MoPt2-type VPt2 (space group Immm)
functional: HSE
formation energy: -0.65 eV/atom
experiment: formation enthalpy -111.6 kJ/mol, or -0.3856 eV/atom (direct synthesis calorimetry at 1473 K)

TiHf2V (space group F-43m)
functional: AM05
formation energy: 0.24 eV/atom

Al₄N₂AsSb (space group Pmm2)
functional: GGA-PBEsol
formation energy: -0.46 eV/atom

Hf₂VS₃Se₃ (space group P3m1)
functional: r²SCAN+rVV10
formation energy: -1.38 eV/atom

Na2LiGaF6 (space group Fm-3m)
functional: MS2
remark: doubtful: it includes the strain energy of another functional's geometry
formation energy: -2.67 eV/atom

Li₄BaSb₂ (space group R-3m)
functional: DFT-LDA
remark: doubtful: it includes the strain energy of another functional's geometry
formation energy: -0.83 eV/atom

Pb₂Zn₂S₃Se (space group P3m1)
functional: HSE
formation energy: -0.60 eV/atom

Au₂Al (space group I4/mcm)
functional: GGA-PBEsol
formation energy: -0.26 eV/atom
experiment: Au2Al (γ): formation enthalpy -104.7 kJ/mol